Computed values

With HSE06@PBE, we obtain for rhombohedral SnCd2GeO6 in R3 (biaxially strained by +1% in the (0001) plane) a calculated direct band gap of 1.972 eV.

With PBEsol, we obtain for rhombohedral Cu6Au in R-3m (uniaxial [0001] strain of -0.5%) an average volume per atom of 12.4 Å³/atom.

Calculations on Ru in Fm-3m with PBEsol yield a density of electronic states g(E) within roughly 0.2 eV on either side of the Fermi level of 1.054 states/eV per atom, an average Fermi velocity of 6.933 10⁵ m/s, a G_Hill of 200.7 GPa, an E_VRH of 502.8 GPa, a Poisson's ratio ν_H in the Hill approximation of 0.253 and a longitudinal wave velocity of the polycrystalline aggregate of 6.949 km s⁻¹. When Ru (hcp, P63/mmc) is measured, the shear modulus is 173 GPa (298 K, annealed), the Young's modulus is 422 GPa, the Poisson's ratio is 0.25 and the longitudinal speed of sound is 6530 m/s, or 6.53 km/s (293 K).

With r2SCAN, we obtain for rhombohedral SbFeNi2O6 in R3 a largest single-site spin moment (m_max) of 1.659 μB.

Calculations on Ti3W3Al2C4 in P-3m1 with PBE yield an average volume per atom of 12.4 Å³/atom.

With r2SCAN, we obtain for a 2D form of CdAs2SnS6 a conduction band minimum below the vacuum level of 4.50 eV.

Calculations on Hg2SeTe in R3m (+3% biaxial strain in the (10-10) plane) with MACE-MPA-0+D3(BJ) (machine-learned potential) yield a strain energy E_s of 9.773 meV atom⁻¹ and a mean biaxial stress (tension positive) of 1.610 GPa.

Calculations on trigonal ZnSiN2 in P3m1 (biaxially strained by -0.75% in the (0001) plane) with GW (G₀W₀@PBE) yield a calculated direct band gap of 2.043 eV.

With PBE, we obtain for orthorhombic MoW3O12 in Amm2 (uniaxial [100] strain of -3%) (remark: doubtful: it includes the strain energy of another functional's geometry) a strain energy E_s of 11.32 meV atom⁻¹.

With PET-MAD-S 1.6 (machine-learned potential), we obtain for rocksalt ZrN in Fm-3m an average volume per atom of 12.2 Å³/atom. As measured, it has a volume of 11.99 Å³/atom (diffraction).

Calculations on orthorhombic CsO3Cl in Pmn21 (biaxially strained by +1.5% in the (100) plane) with PET-OMAD-S+D3(BJ) (machine-learned potential) yield a strain energy E_s of 0.731 meV atom⁻¹ and a mean biaxial stress (tension positive) of 0.435 GPa.

Calculations on a sheet of SnGeS4 (-2% uniaxial strain in its plane, at right angles to a shortest lattice vector) with MS2 yield an ionization potential (IP) of 6.80 eV.

With PET-OMAD-S (machine-learned potential), we obtain for monoclinic Sn2S3Te in C2 (under an applied pressure of 1 GPa) an average volume per atom of 27.8 Å³/atom.

With revTPSS, we obtain for tetragonal GeZrN2 in P4/mmm a density of electronic states g(E) within roughly 0.2 eV on either side of the Fermi level of 0.392 states/eV per atom and an average Fermi velocity of 7.064 10⁵ m/s.

With r2SCAN, we obtain for Mg14MoGa in Amm2 a density of electronic states g(E) within roughly 0.4 eV on either side of the Fermi level of 0.526 states/eV per atom.

Calculations on Tl3VSe4 in I-43m (-1.5% biaxial strain in the (001) plane) with PBEsol yield an average volume per atom of 27.4 Å³/atom.

With MACE-MPA-0 (machine-learned potential), we obtain for trigonal CrZrMoN3 in P3m1 (remark: not the ground state) a bulk modulus of 221 GPa.

With PBEsol, we obtain for tetragonal CuCo2 in I4/mmm an average volume per atom of 12.8 Å³/atom.

With PBE+SOC, we obtain for orthorhombic AuPdTi2 in Pmm2 (uniaxial [001] strain of +0.75%) a density of electronic states g(E) within roughly 0.2 eV on either side of the Fermi level of 1.143 states/eV per atom and an average Fermi velocity of 2.575 10⁵ m/s.

Calculations on hexagonal MoZrS4 in P-6m2 with PET-OMAD-S (machine-learned potential) (remark: doubtful: it includes the strain energy of another functional's geometry) yield a ΔE_f of -1.13 eV/atom.

With PBE+D3(BJ), we obtain for hexagonal close-packed Zn (uniaxial [0001] strain of +1%) (remark: doubtful) a strain energy E_s of 0.247 meV atom⁻¹.

Calculations on rhombohedral CdMgS2 in R3m (biaxially strained by +3% in the (10-10) plane) with MACE-MPA-0 (machine-learned potential) yield an average volume per atom of 25.4 Å³/atom.

With mBJ, we obtain for tetragonal Ba2Na2H3F3 in P-4m2 (under an applied pressure of 12 GPa) (remark: doubtful) a hole effective mass (harmonic mean over directions) of 2.165 m_e.

Calculations on Tl2AgAsI6 in Fm-3m (at 2 GPa) with GLLB-SC yield a calculated direct band gap of 1.475 eV.